We ran SG4 on As2Au3KNa2 (R-3m, rhombohedral) and found that its second-order elastic constant C44 is 17.92 GPa, its Poisson's ratio νH in the Hill approximation is 0.297, its vL (polycrystal) is 2.764 km/s, its polycrystalline transverse sound velocity is 1.484 km/s and its θD from elastic constants is 172.5 K.

We ran DFT-PBEsol on a neutral C-on-Ni antisite (CNi) in AgCCa2Ni (P4/mmm, tetragonal) (30-atom cell) and found that its electronic DOS in a window of about ±0.4 eV centered on the Fermi energy is 0.432 states/eV per atom.

When Mo substituting for Cu in Cu3N (Pm-3m) (1 in 24) is calculated with SOGGA (remark: doubtful: the moment doesn't fit the electron count, so bands are partly filled on this k-mesh), the M_tot per cell is 1.432 μ_B and the maximum local spin moment is 0.905 μ_B.

When a neutral Cu-on-As antisite (CuAs) in AsCuNaRb (P2_1/m, monoclinic) (32-atom cell, from the pure elements) is calculated with DFT-HSE06 (remark: doubtful: it includes the strain energy of another functional's geometry), the energy of formation is 3.81 eV.

We ran DFT-r2SCAN on a (10-10)-oriented IrLa3Ni2Sn3 surface (P-62m, hexagonal) (12.8 Å film) and found that its surface energy σ is 1.12 J m⁻².

When a (110)-oriented In2SSn surface (I-42d, tetragonal) (8.8 Å film) is calculated with DFT-PBEsol, the ionization potential (IP) is 4.63 eV.

We ran DFT-r2SCAN on the (100) surface of EuRhSi3 (I4mm) (8.3 Å film) and found that its net magnetic moment μ is 1.36 Bohr magnetons per atom.

When a (010)-oriented Ag2AlTe3 surface (Cc, monoclinic) (13.3 Å film) is calculated with DFT-HSE06, the calculated bandgap energy is 0.00 eV.

We ran PBEsol+DMFT on substitutional Al on the Co site (AlCo) in hexagonal tricobalt nitride (1 in 18) and found that its largest screened d-shell local moment in the paramagnetic phase is 0.674 μ_B and its maximum instantaneous local moment of a d shell is 1.589 μ_B.

When a (110)-oriented ordered W1.5Mo0.5Cr surface (P4/mmm, tetragonal) (4.3 Å film) is calculated with PET-OMat-S (machine-learned potential), the surface energy σ is 2.91 J m⁻².

When substitutional Se (SeC) in rhombohedral graphite (carbon) (R-3m, rhombohedral) (1 in 50) is calculated with DFT-HSE06, the calculated widest band gap in the vicinity of the Fermi level is 0.559 eV and the calculated HOMO-LUMO energy gap ΔEHL is 0.559 eV. When undoped C (diamond, Fd-3m) is measured, the band gap is 5.45 eV (298 K).

We ran DFT (LDA) on the (10-10) surface of ScNb2B6 (P6/mmm) (9.3 Å film) (remark: doubtful: it includes the strain energy of another functional's geometry) and found that its surface energy σ is 4.24 J m⁻².

When a (11-20)-oriented AgGe2La2Pd surface (P-6m2, hexagonal) (8.8 Å film) is calculated with DFT-r2SCAN, the surface energy σ is 1.22 J m⁻².

We ran DFT-r2SCAN on a neutral Sn monovacancy (VSn) (12-fold site) in SbSn3Y2 (I4_1/amd, tetragonal) (24-atom cell, from the pure elements) and found that its energy of formation is 1.44 eV.

When substitutional Bi on the W site (BiW) in MoPt2-type Pt2W (1 in 9) is calculated with DFT-PBEsol, the electronic DOS in a window of about ±0.4 eV centered on the Fermi energy is 0.529 states/eV per atom.

We ran HSEsol on a (110)-oriented H6LiNa2Rh surface (Fm-3m, cubic) (10.2 Å film) and found that its calculated bandgap energy is 3.97 eV.

When a sheet of PtTe2 (C2/m) (3 layers) is calculated with DFT (LDA), the electronic DOS in a window of about ±0.2 eV centered on the Fermi energy is 0.266 states/eV per atom.

We ran HSEsol on a (100)-oriented AtBaH surface (P4/nmm, tetragonal) (14.2 Å film) and found that its calculated bandgap energy is 3.55 eV.

When CsAlSe2 (C2/c) is calculated with DFT-PBEsol, the compression modulus is 15 GPa.

We ran DFT-HSE06 on barium indium oxide (Ba2In2O5) (C2/c, monoclinic) and found that its calculated widest band gap in the vicinity of the Fermi level is 2.082 eV and its calculated HOMO-LUMO energy gap ΔEHL is 2.082 eV. In the lab, Ba2In2O5 (Ima2) shows an optical gap of 2.94 eV (at an unstated temperature, by diffuse reflectance spectroscopy, on a polycrystal).

We ran DFT-HSE06 on substitutional Cd on the Cu site (CdCu) in CuORb (I4/mmm, tetragonal) (1 in 12) (remark: doubtful: it includes the strain energy of another functional's geometry) and found that its ΔE_sub is 1.45 eV.

When MoRu2 (P6_3/mmc, hexagonal) is calculated with rMS-RPBEl, the cell volume per atom is 14.2 Å³ per atom.

We ran DFT-r2SCAN on NiPdTl12 (I4/mmm, tetragonal) and found that its electronic DOS in a window of about ±0.4 eV centered on the Fermi energy is 0.490 states/eV per atom.

We ran PBEsol+DMFT on Pd substituting for Ru in CaRu2Ga3 (Cmcm) (1 in 8) and found that its largest screened d-shell local moment in the paramagnetic phase is 0.111 μ_B and its maximum instantaneous local moment of a d shell is 1.453 μ_B.

We ran DFT-PBEsol on a (001)-oriented SnZr2 surface (Pnma, orthorhombic) (4.6 Å film) and found that its surface energy σ is 1.78 J m⁻².

When a neutral Ga-on-Sb antisite (GaSb) in ordered GaAs0.8Sb0.2 (I-4, tetragonal) (40-atom cell) is calculated with r2SCAN+D4 (remark: doubtful), the M_tot per cell is 0.250 μ_B and the maximum local spin moment is 0.037 μ_B.

When a two-dimensional crystal of ordered MoS0.5Te1.5 (C2/m, monoclinic) (2 layers) is calculated with DFT-HSE06, the EA is 3.59 eV.

We ran DFT-r2SCAN on substitutional Co on the Sc site (CoSc) in rock-salt scandium monoselenide (Fm-3m, cubic) (1 in 16) and found that its electronic DOS in a window of about ±0.4 eV centered on the Fermi energy is 0.546 states/eV per atom.

We ran LAK on ordered Ge0.8Sn0.1Si0.1 (Cm, monoclinic) (remark: doubtful: it includes the strain energy of another functional's geometry) and found that its enthalpy of mixing ΔH_mix from the C2/m end members Ge4Si and Ge4Sn is 13.48 meV atom⁻¹.

We ran vdW-DF2 on a (100)-oriented CGe9 surface (Imm2, orthorhombic) (3.8 Å film) (remark: doubtful: it includes the strain energy of another functional's geometry) and found that its surface energy σ is 0.52 J m⁻².

When a neutral Se self-interstitial (Se_i) in ordered CdSe0.625Te0.375 (P3m1, trigonal) (48-atom cell) is calculated with DFT-HSE06, the calculated widest band gap in the vicinity of the Fermi level is 0.835 eV and the calculated HOMO-LUMO energy gap ΔEHL is 0.835 eV.

When trizinc diantimonide (Zn3Sb2) (P-1, triclinic) is calculated with DFT-HSE06, the electronic DOS in a window of about ±0.4 eV centered on the Fermi energy is 0.019 states/eV per atom.